Simulation summary

Task: estimate the PBE result for PdLi2P2O7 [Imma, No. 74] (+2.25% strain along the [100] axis, no transverse cell relaxation).
Answer: energy relative to the unstrained cell 0.373 meV/atom and uniaxial stress, positive in tension 0.832 GPa

Q: What does CHGNet 0.3.0 (machine-learned potential) give for Be2C [Fm-3m] (+1.5% uniaxial strain along [110])?
A: The energy relative to the unstrained cell is 0.163 meV/atom and the uniaxial stress, positive in tension is 0.671 GPa.

Task: estimate the PBE+U result for GdPt2Sn2 [P4/nmm].
Answer: volume 22.5 Å³ per atom

Task: estimate the MACE-MPA-0 (machine-learned potential) result for VTaO4 [I-4m2] (-1% biaxial strain in the (110) plane).
Answer: energy relative to the unstrained cell 1.399 meV/atom and mean in-plane stress, positive in tension -1.743 GPa

Q: What does GW (G₀W₀@PBE) give for 1T-PtS2 [P-3m1]?
A: The calculated smallest direct gap is 1.462 eV.

Q: What does PET-MAD-S 1.6 (machine-learned potential) give for Ga2In2As3Sb [Pm, No. 6] (remark: without LO-TO splitting)?
A: The highest zone-center phonon frequency is 238 cm⁻¹.

Q: What does r2SCAN+rVV10 give for PdPtF6 [R-3]?
A: The density of states within about 0.2 eV of the Fermi level is 1.068 states/eV per atom.

Q: What does PET-OMat-S (machine-learned potential) give for GaAuSeTe [I2_12_12_1, No. 24]?
A: The formation energy is -0.27 eV per atom.

Task: estimate the WC result for PtNi3Si4 [Pm] (+2.4% biaxial strain in the (010) plane).
Answer: density of states within about 0.2 eV of the Fermi level 0.314 states/eV per atom

Task: estimate the r²SCAN result for Mo5W3N8 [P3m1, No. 156] (+2.4% [0001] uniaxial strain).
Answer: volume 10.2 Å³ per atom

Task: estimate the SevenNet-0 (machine-learned potential) result for Sn6Fe6Nb [P6/mmm, No. 191].
Answer: lowest optical phonon at the zone centre (negative if imaginary) -49.27 cm⁻¹

Q: What does r²SCAN give for TaLuO4 [P-4m2, No. 115] (remark: doubtful: it includes the strain energy of another functional's geometry)?
A: The formation energy is -3.44 eV per atom.

Measurements on Pt (Fm-3m) find a shear modulus of 64 GPa (fcc), a Young's modulus of 166 GPa (fcc), a Poisson's ratio of 0.387 (polycrystal, 291 K, pure, cast), a longitudinal speed of sound of 3.96 km/s (298 K), a transverse speed of sound of 1.67 km/s (298 K) and a Debye temperature of 225 K.
Task: estimate the CHGNet 0.3.0 (machine-learned potential) result for Pt.
Answer: shear modulus (Hill average) 27.42 GPa, Young's modulus (Hill average) 79.19 GPa, Poisson's ratio (Hill average) 0.444, longitudinal speed of sound in a polycrystal 3.640 km/s, transverse speed of sound in a polycrystal 1.153 km/s and elastic Debye temperature 156.1 K

Q: What does WC give for HfTi5C3N3 [Cm] (remark: doubtful: it includes the strain energy of another functional's geometry)?
A: The formation energy is -1.41 eV per atom.

Q: What does PBE give for TiHfPb2O6 [Fm-3m, No. 225] ((001)-plane biaxial strain: +2%)?
A: The hole mass (harmonic mean over directions) is 0.430 m_e.

Q: What does HSE06 give for GeSn2S3Se3 [Cm, No. 8]?
A: The calculated band gap is 1.26 eV.

Experiment gives GaTe0.5Se0.5 (alloy, monoclinic, C2/m) a band gap of 1.8 eV (nanostructure, photoluminescence).
Task: estimate the PBE+rVV10L result for Ga2TeSe [P-6m2, No. 187] (P-6m2 atomic arrangement with 5% mixed pairs).
Answer: calculated band gap 0.32 eV

Task: estimate the r²SCAN result for Pb2TaCGe2 [P3m1, No. 156].
Answer: density of states within about 0.2 eV of the Fermi level 0.423 states/eV per atom

Measurements on VBiO4 (I41/amd) at ambient pressure find a highest zone-centre phonon of 858 cm⁻¹ (Raman).
Task: estimate the PBEsol result for dreyerite (VBiO4) (at 3 GPa) (remark: without LO-TO splitting).
Answer: highest zone-center phonon frequency 878 cm⁻¹

Q: What does rSCAN give for ZnCuO2 [P-4m2, No. 115]?
A: The density of states within about 0.2 eV of the Fermi level is 0.571 states/eV per atom.

Q: What does LDA give for Zn5S3SeTe [Imm2, No. 44]?
A: The volume is 20.9 Å³ per atom.

In experiments on AuCu3 (Pm-3m), the C44 is 66.3 GPa (fcc, single crystal, ordered) and the Debye temperature is 284 K.
Q: What does AM05 give for auricupride (AuCu3)?
A: The elastic constant C44 is 94.34 GPa, the Poisson's ratio (Hill average) is 0.365, the longitudinal speed of sound in a polycrystal is 4.360 km/s, the transverse speed of sound in a polycrystal is 2.008 km/s and the elastic Debye temperature is 288.1 K.

Task: estimate the PBE result for Al2PtIr [P4/mmm, No. 123] ((001)-plane biaxial strain: +2%).
Answer: lowest optical phonon at the zone centre (negative if imaginary) 54.43 cm⁻¹

Task: estimate the PET-OMAD-S (machine-learned potential) result for NaB [P63/mmc].
Answer: formation energy 0.16 eV per atom

Task: estimate the r²SCAN result for FeAuOSe [Cmme, No. 67].
Answer: calculated band gap 0.00 eV

Q: What does SevenNet-0 (machine-learned potential) give for YSc2N3 [P-3m1, No. 164]?
A: The lowest optical phonon at the zone centre (negative if imaginary) is 137.9 cm⁻¹.

Task: estimate the LDA result for AlGaAs2 [Cm].
Answer: energy relative to the Pm order -0.002 meV/atom

Task: estimate the rigid-ion Morse (force field) result for clinoenstatite (MgSiO3) [P21/c] (+1.12% shear strain between [010] and [001]).
Answer: energy relative to the unstrained cell 0.289 meV/atom and shear stress 0.768 GPa

When unstrained ThO2 (Fm-3m) is measured, the highest zone-centre phonon is 465.7 cm⁻¹ (Raman).
Q: What does r²SCAN give for ThO2 [Fm-3m] (+2% biaxial strain in the (001) plane) (remark: without LO-TO splitting)?
A: The highest zone-center phonon frequency is 461 cm⁻¹.

Q: What does PBEsol give for Ca4KAsO3 [P-6m2, No. 187] (under biaxial strain of -3% in the (10-10) plane, other dimensions fixed)?
A: The mean electron effective mass is 0.39 electron masses.

Task: estimate the PET-OMat-S (machine-learned potential) result for Ni9Pt2Mn [P4/mmm, No. 123] (remark: without LO-TO splitting).
Answer: highest zone-center phonon frequency 271 cm⁻¹

Q: What does PBEsol give for CdGaInO4 [R3m, No. 160]?
A: The calculated smallest direct gap is 0.664 eV.